{"formula": "alpha-PbCsBr3", "xc": "LDA", "cell volume per atom [Å3/atom]": 38.2, "expt.": "volume = 40.45 Å³/atom (diffraction)"}
{"formula": "KCdSb", "sg": "P4/nmm", "xc": "PBEsol", "cell volume per atom [Å3/atom]": 31.1}
{"formula": "B2 YZn", "sg": "Pm-3m", "xc": "PET-OMAD-S (machine-learned potential)", "cell volume per atom [Å3/atom]": 21.8, "expt.": "volume = 22.90 Å³/atom (diffraction)"}
{"formula": "tetragonal ZnCd2N2", "sg": "I4/mmm, No. 139", "case": "+0.75% uniaxial deformation along [110]", "xc": "PET-OMAD-S (machine-learned potential)", "cell volume per atom [Å3/atom]": 14.4}
{"formula": "hexagonal CdTe", "case": "initial structure: wurtzite", "xc": "LDA", "cell volume per atom [Å3/atom]": 33.1, "expt.": "CdTe (F-43m): volume = 34.01 Å³/atom (diffraction)"}
{"formula": "trigonal Al2RbKGe2O8", "sg": "P3, No. 143", "case": "+2% (0001) biaxial strain", "xc": "PBEsol", "cell volume per atom [Å3/atom]": 16.4}
{"formula": "ZrTiSi4", "sg": "Amm2", "case": "at 8 GPa", "xc": "PBEsol", "cell volume per atom [Å3/atom]": 14.4}
{"formula": "MnSiN2", "sg": "Pna21", "xc": "PBE", "cell volume per atom [Å3/atom]": 10.8, "expt.": "volume = 10.83 Å³/atom (diffraction)"}